Computed values

Q: What does DFT-PBE give for tetragonal CLi2N2 (space group I4/mmm, #139)?
A: The calculated minimum direct band gap is 5.033 eV.

Q: What does DFT-PBE give for cubic Li3Sb (space group Fm-3m, #225) (uniaxial strain ε = -1% along [111])?
A: The calculated minimum direct band gap is 2.352 eV.
In experiments on Li3Sb (Fm-3m), the smallest direct gap is 3.1 eV (film, optical).